Simulation summary

Formula, Space group, System, Theory, Remark, Result, expt.
Al1 In1 O3, R3c, "(0001) biaxial strain, ε∥ = +1.6%, ε⊥ = 0", HSE06@PBE, -, calculated VBM–CBM gap 3.83 eV, -
Li2TaNbO6, R-3, +1.5% uniaxial strain along [11-20], DFT (PBEsol), -, lattice parameter along the a axis 5.180 Å; lattice constant c 13.66 Å; ρ_calc 5.974 g/cm3; mean nearest-neighbor separation 1.984 Å; distance from niobium to the closest atom in its first coordination shell 1.977 Å; d_max from Nb to its first coordination shell 1.988 Å, -
Ge1 Pd2 Pt2 Si1, P-6m2, -, DFT-LDA, -, formation energy from the elements -0.38 eV atom⁻¹, -
LaCrO2S, P4/mmm, -, PET-OMat-S (machine-learned potential), not the ground state; without LO-TO splitting, highest optical phonon frequency at Γ 460 1/cm, -
Hf1 Pb2 S6 Ti1, Pmm2, under an applied pressure of 2 GPa, DFT (PBE), doubtful, harmonic average of the effective mass of holes over crystal directions 0.646 m_0, -
Cd2 Hg3 S3 Se2, R3m, -, Stillinger-Weber (force field), -, elastic modulus C44 24.80 GPa; νH 0.299; polycrystalline longitudinal elastic wave velocity vl 3.743 km/s; polycrystalline shear wave velocity 2.003 km/s; Debye characteristic temperature from elastic data 224.4 K, -
B2 AuZn, Pm-3m, -, DFT (PBEsol), -, cell volume per atom 15.3 Å³/atom, volume 15.58 Å³/atom (diffraction)
Ca1 O2 Se1 Sn1, Amm2, -, DFT (PBE), -, cell volume per atom 18.1 Å³/atom, -
sodium bifluoride, R-3m, -, r2SCAN meta-GGA, -, cell volume per atom 11.7 Å³/atom, volume 11.98 Å³/atom (diffraction)
TaNb2N3, Cm, "-2.4% biaxial strain in the (001) plane, other dimensions held", r2SCAN meta-GGA, -, calculated VBM–CBM gap 0.00 eV, -
Mo3 Ni2 Ru1 Si3, P3m1, -, DFT (PBEsol), -, calculated VBM–CBM gap 0.00 eV, -
Bi1 Sb1 Te3, -, 2D sheet, r2SCAN meta-GGA, -, IP 5.36 eV, -
Al2 In1 N4 Sc1, Aem2, -, TPSS, doubtful: it includes the strain energy of another functional's geometry, formation energy from the elements -1.08 eV atom⁻¹, -
Al1 N2 Y1, R-3m, -, PET-OMAD-S (machine-learned potential), without LO-TO splitting, highest optical phonon frequency at Γ 640 1/cm, -
SnBi2Te4, -, "sheet, on the lattice of GeBi2Te4", DFT (PBEsol), -, IP 4.86 eV, -
Ge1 Ni6 Pd2 Si7, Pm, -0.75% uniaxial deformation along [010], DFT (PBEsol), -, "D(E) averaged from about 0.4 eV below to about 0.4 eV above EF 0.290 states/eV per atom; σ (uniaxial, tension positive) -0.934 GPa", -
Mo2 Re1 S8 Ti1, P3m1, "(0001) biaxial strain, ε∥ = +3%, ε⊥ = 0", PBE+D3(BJ), -, mean nearest-neighbor separation 2.421 Å; distance from rhenium to the closest atom in its first coordination shell 2.390 Å; d_max from Re to its first coordination shell 2.400 Å, -
tungsten, -, -, LAK, -, cell volume per atom 16.5 Å³/atom, "volume 15.85 Å³/atom (298 K, diffraction)"
indium nitride, -, -, PBE+D3(BJ), -, cell volume per atom 15.8 Å³/atom, volume 15.39 Å³/atom (diffraction)
Hf1 O6 Sr2 Ti1, P4/mmm, under an applied pressure of 8 GPa, DFT (PBEsol), doubtful, harmonic average of the effective mass of holes over crystal directions 1.205 m_0, -
ordered WS₁.₂₅Se₀.₇₅, Cm, +1% uniaxial deformation along [001], PBE+D3(BJ), -, "harmonic average of the effective mass of holes over crystal directions 0.682 m_0; energy relative to the unstrained structure 1.189 meV/atom; σ (uniaxial, tension positive) 2.158 GPa", -
BaZrIn6, P4/mmm, -, PET-MAD-S 1.6 (machine-learned potential), -, cell volume per atom 26.1 Å³/atom, -
BaAlGa, P-6m2, -, DFT (PBEsol), -, compression modulus 40 GPa, -
Ag2 F6 K1 V1, Fm-3m, -, SevenNet-0 (machine-learned potential), -, minimum optical phonon frequency ω_min at the Γ point (imaginary modes negative) -127.6 1/cm, -